Simulation summary

compound & space group & case & method & result & experiment \\
\hline
ordered Hg0.25Zn0.75S & P3m1 & - & GGA-PBE & elastic constant C33 125.8 GPa; elastic constant C44 22.87 GPa; Poisson's ratio (Hill average) 0.316; longitudinal speed of sound in a polycrystal 4.420 km/s; transverse speed of sound in a polycrystal 2.292 km/s; elastic Debye temperature 273.6 K & - \\
HfTiN2 & P-6m2 & - & GGA-PBEsol & elastic constant C33 604.0 GPa; elastic constant C44 105.5 GPa; Poisson's ratio (Hill average) 0.263; longitudinal speed of sound in a polycrystal 6.934 km/s; transverse speed of sound in a polycrystal 3.929 km/s; elastic Debye temperature 596.1 K & - \\
Cs2FCl & R-3m & - & GGA-PBE & elastic constant C33 25.27 GPa; elastic constant C44 9.73 GPa & - \\
Li8GeO6 & P63cm & - & r²SCAN & elastic constant C33 148.2 GPa; elastic constant C44 63.60 GPa; Poisson's ratio (Hill average) 0.217; longitudinal speed of sound in a polycrystal 7.647 km/s; transverse speed of sound in a polycrystal 4.597 km/s; elastic Debye temperature 721.7 K & - \\
SiC & P-6m2 & - & rev-vdW-DF2 & elastic constant C33 31.25 GPa; elastic constant C44 12.52 GPa; Poisson's ratio (Hill average) 0.232 & SiC (phase not stated): Poisson's ratio 0.19 (bulk value) \\
SnSi5 & P3m1 & on the lattice of GeSi5 & GGA-PBEsol & elastic constant C33 199.1 GPa; elastic constant C44 42.61 GPa & - \\
wurtzite magnesium monosulfide & P63mc & - & AM05 & elastic constant C33 77.34 GPa; elastic constant C44 18.41 GPa & - \\
Sc2LuAlO6 & R3 & - & r²SCAN & elastic constant C33 278.0 GPa; elastic constant C44 93.44 GPa; Poisson's ratio (Hill average) 0.300; longitudinal speed of sound in a polycrystal 7.427 km/s; transverse speed of sound in a polycrystal 3.972 km/s; elastic Debye temperature 588.8 K & - \\
Cd2SSe & P3m1 & - & r²SCAN & elastic constant C33 87.93 GPa; elastic constant C44 13.36 GPa; Poisson's ratio (Hill average) 0.370; longitudinal speed of sound in a polycrystal 3.855 km/s; transverse speed of sound in a polycrystal 1.750 km/s; elastic Debye temperature 195.2 K & - \\
wurtzite gallium monoarsenide & P63mc & - & WC & elastic constant C33 152.7 GPa; elastic constant C44 33.08 GPa; Poisson's ratio (Hill average) 0.258; Vickers hardness (empirical estimate) 6.178 GPa; longitudinal speed of sound in a polycrystal 4.902 km/s; transverse speed of sound in a polycrystal 2.800 km/s & GaAs (F-43m): Poisson's ratio 0.24, microindentation hardness 7.5 GPa, transverse speed of sound 3.35 km/s (300 K); GaAs (cubic, F-43m): longitudinal speed of sound 5.2 km/s \\
calcium magnesium silicide & P4/nmm & - & GGA-PBEsol & elastic constant C33 92.86 GPa; elastic constant C44 37.32 GPa; Poisson's ratio (Hill average) 0.210; longitudinal speed of sound in a polycrystal 6.691 km/s; transverse speed of sound in a polycrystal 4.054 km/s; elastic Debye temperature 470.2 K & - \\
SrPbHf2O6 & P4/mmm & - & GGA-PBEsol & elastic constant C33 365.9 GPa; elastic constant C44 77.31 GPa; Poisson's ratio (Hill average) 0.267; longitudinal speed of sound in a polycrystal 5.867 km/s; transverse speed of sound in a polycrystal 3.308 km/s; elastic Debye temperature 456.9 K & - \\
GaTaC2 & P63mc & - & GGA-PBEsol & elastic constant C33 279.6 GPa; elastic constant C44 40.30 GPa; Poisson's ratio (Hill average) 0.330; longitudinal speed of sound in a polycrystal 5.375 km/s; transverse speed of sound in a polycrystal 2.708 km/s; elastic Debye temperature 380.7 K & - \\
Ba2HfNbO6 & P4/mmm & - & GGA-PBEsol & elastic constant C33 340.1 GPa; elastic constant C44 86.32 GPa & - \\
hexagonal barium dibromide & - & - & GGA-PBEsol & elastic constant C33 43.90 GPa; elastic constant C44 15.50 GPa & - \\
InAl2As3 & P3m1 & - & GGA-PBEsol & elastic constant C33 128.1 GPa; elastic constant C44 29.99 GPa; Poisson's ratio (Hill average) 0.278; Vickers hardness (empirical estimate) 5.185 GPa; longitudinal speed of sound in a polycrystal 5.024 km/s; transverse speed of sound in a polycrystal 2.785 km/s & - \\
Mg3SeTe2 & P3m1 & - & GGA-PBEsol & elastic constant C33 64.12 GPa; elastic constant C44 10.53 GPa; Poisson's ratio (Hill average) 0.355; longitudinal speed of sound in a polycrystal 3.899 km/s; transverse speed of sound in a polycrystal 1.848 km/s; elastic Debye temperature 197.4 K & - \\
Janus SnSSe & P3m1 & - & rev-vdW-DF2 & elastic constant C33 29.10 GPa; elastic constant C44 10.75 GPa & - \\
YSbO4 & I41/amd & - & GGA-PBEsol & elastic constant C33 283.8 GPa; elastic constant C44 51.61 GPa; Poisson's ratio (Hill average) 0.345; longitudinal speed of sound in a polycrystal 6.055 km/s; transverse speed of sound in a polycrystal 2.944 km/s; elastic Debye temperature 403.1 K & - \\
bismuth chromite & R32 & - & r²SCAN & elastic constant C33 164.7 GPa; elastic constant C44 52.39 GPa; largest spin moment on one atom 2.469 μB & BiCrO3 (monoclinic distorted perovskite, C2/c): ordered moment 2.55 μB (powder, for Cr, neutron diffraction) \\
LiMgC12 & P6/mmm & - & r²SCAN & elastic constant C33 102.3 GPa; elastic constant C44 19.56 GPa; Poisson's ratio (Hill average) 0.207 & - \\
YGaN2 & P3m1 & - & DFT-LDA & elastic constant C33 187.8 GPa; elastic constant C44 31.55 GPa; Poisson's ratio (Hill average) 0.370; longitudinal speed of sound in a polycrystal 5.925 km/s; transverse speed of sound in a polycrystal 2.687 km/s; elastic Debye temperature 371.6 K & - \\
NaCuCl2 & P4/mmm & - & GGA-PBE & elastic constant C33 54.91 GPa; elastic constant C44 14.16 GPa & - \\
sodium tetrafluoroscandate & R-3m & - & GGA-PBE & elastic constant C33 82.22 GPa; elastic constant C44 34.13 GPa; Poisson's ratio (Hill average) 0.295; longitudinal speed of sound in a polycrystal 5.627 km/s; transverse speed of sound in a polycrystal 3.037 km/s; elastic Debye temperature 432.2 K & - \\